Calculated properties

crystal & space group & case & functional & remark & result & lab value \\
\hline
TaRu2Co & P4/mmm & - & TM & - & energy of formation -0.18 eV per atom & - \\
orthorhombic LaYNi8Ge2 & Immm & - & HSE12 & - & density of states within about 0.4 eV of the Fermi level 0.377 states/eV per atom & - \\
monoclinic CuSn2GaO4 & C2/m & - & GGA-PBEsol & - & hole mass (harmonic mean over directions) 0.997 m_e; shear modulus (Hill average) 43.20 GPa; Young's modulus (Hill average) 107.6 GPa; Poisson's ratio (Hill average) 0.245; longitudinal speed of sound in a polycrystal 4.425 km/s & - \\
Ca2VAsO7 & Cm & +0.5% uniaxial strain along [100] & PET-MAD-S 1.6 (machine-learned potential) & - & volume 14.6 Å³ per atom & - \\
Hf2SnSe6 & P-3m1 & +1.5% biaxial strain in the (0001) plane & rVV10 & - & lowest optical phonon at the zone centre (negative if imaginary) 17.43 cm⁻¹ & - \\
orthorhombic Ti3TaNb2W3Al3 & Imm2 & - & GGA-PBEsol & - & shear modulus (Hill average) 59.05 GPa; Young's modulus (Hill average) 160.2 GPa; energy of mixing from TiNbWAl and TiTaWAl in the F-43m structure -0.161 meV/atom; Poisson's ratio (Hill average) 0.356; longitudinal speed of sound in a polycrystal 5.188 km/s; transverse speed of sound in a polycrystal 2.450 km/s & - \\
trigonal HfSeTe & P3m1 & (0001) plane strained biaxially by +1% & r2SCAN+D3(BJ) & - & volume 28.5 Å³ per atom & - \\
cubic ordered Mg0.5Zn0.5Sr & Fm-3m & - & GGA-PBEsol & - & density 3.502 g/cm³; mean distance to the nearest neighbour 3.442 Å; lattice constant a 7.950 Å; mean distance from the Sr site to its 8 nearest neighbours 3.442 Å & - \\
Cu2GeSe2Te & Imm2 & - & DFT-LDA & - & calculated band gap 0.00 eV & - \\
trigonal SnVAsO6 & P312 & - & r2SCAN meta-GGA & not the ground state; without LO-TO splitting & top optical phonon 704 cm⁻¹ & - \\
calcium ferrite-type SrIn2O4 & - & +1.2% axial strain in the [001] direction & PET-MAD-S 1.6+D3(BJ) (machine-learned potential) & - & volume 13.2 Å³ per atom & unstrained SrIn2O4 (Pnma): volume = 13.10 Å³/atom (diffraction) \\
InBiO4 & Cmmm & - & PET-OMAD-S (machine-learned potential) & - & lowest optical phonon at the zone centre (negative if imaginary) -37.72 cm⁻¹ & - \\
cubic Cs2KLuCl6 & Fm-3m & - & PET-OMat-S (machine-learned potential) & - & volume 35.4 Å³ per atom & - \\
orthorhombic ReFeB2 & Amm2 & - & MACE-MPA-0 (machine-learned potential) & - & lowest optical phonon at the zone centre (negative if imaginary) 115.6 cm⁻¹ & - \\
ZrSi3C4 & Amm2 & - & PET-OMAD-S (machine-learned potential) & - & bulk modulus 180 GPa & - \\
tetragonal Ta2WTi2 & I4mm & - & mBEEF & - & density of states within about 0.2 eV of the Fermi level 1.718 states/eV per atom & - \\
monoclinic RuSbAs & P21/c & - & r2SCAN meta-GGA & - & volume 19.9 Å³ per atom & - \\
Mg2CdTi3Ru3Ir3 & Imm2 & - & optB88-vdW & - & density of states within about 0.4 eV of the Fermi level 0.711 states/eV per atom & - \\
tetragonal KTaF6 & P42/mcm & - & r2SCAN meta-GGA & - & volume 16.8 Å³ per atom & - \\
quaternary Heusler MnCoNiSn & F-43m & - & r2SCAN meta-GGA & - & volume 13.8 Å³ per atom & - \\
trigonal InGa2Al3Sb6 & P3m1 & (11-20) plane strained biaxially by +1% & r2SCAN meta-GGA & - & lattice constant a 4.429 Å; lattice constant c 21.79 Å; density 4.819 g/cm³; mean distance to the nearest neighbour 2.692 Å; shortest distance from Ga to its first shell of neighbours 2.677 Å; longest distance from Ga to its first shell of neighbours 2.706 Å & - \\
orthorhombic ordered Mo0.5W0.5Si2 & Cmmm & lattice fixed to that of MoWGe4 & PET-MAD-S 1.6 (machine-learned potential) & - & lowest optical phonon at the zone centre (negative if imaginary) 138.5 cm⁻¹ & - \\
Ga2O3 & Pbcn & +1% biaxial strain in the (010) plane & HSE06 hybrid DFT & - & volume 9.5 Å³ per atom & unstrained Ga2O3 (C2/m): volume = 10.44 Å³/atom (273 K, diffraction) \\
rhombohedral LaPd2Sb & R-3m & - & HSE06 hybrid DFT & - & lowest optical phonon at the zone centre (negative if imaginary) 32.33 cm⁻¹ & - \\
cubic Pt3Rh & Pm-3m & pressure: 6 GPa & vdW-DF-C09 & - & lowest optical phonon at the zone centre (negative if imaginary) 144.3 cm⁻¹ & - \\
orthorhombic SrCaCdAsSb & Cmc21 & - & r2SCAN meta-GGA & - & volume 29.6 Å³ per atom & - \\
AgAlS2 & R-3m & -1.2% uniaxial strain along [1-100] & GGA-PBEsol & without LO-TO splitting & top optical phonon 468 cm⁻¹ & - \\
orthorhombic Ca2MnO3 & Immm & lattice fixed to that of Ca2CuO3 & r2SCAN meta-GGA & without LO-TO splitting & top optical phonon 662 cm⁻¹ & - \\
orthorhombic Ti2In & Cmcm & (001) plane strained biaxially by -1.5% & HSE06 hybrid DFT & - & volume 17.8 Å³ per atom & - \\
orthorhombic Tl2PdCl3Br & Amm2 & +1.6% axial strain in the [001] direction & HSE06 hybrid DFT & - & calculated smallest direct gap 2.628 eV & - \\
orthorhombic FeRuSi8 & Cmmm & - & r2SCAN meta-GGA & - & energy of formation -0.07 eV per atom & - \\
monoclinic ordered Na0.5Li1.5BeTe0.5S1.5 & Cm & - & GGA-PBEsol & - & calculated band gap 3.14 eV & - \\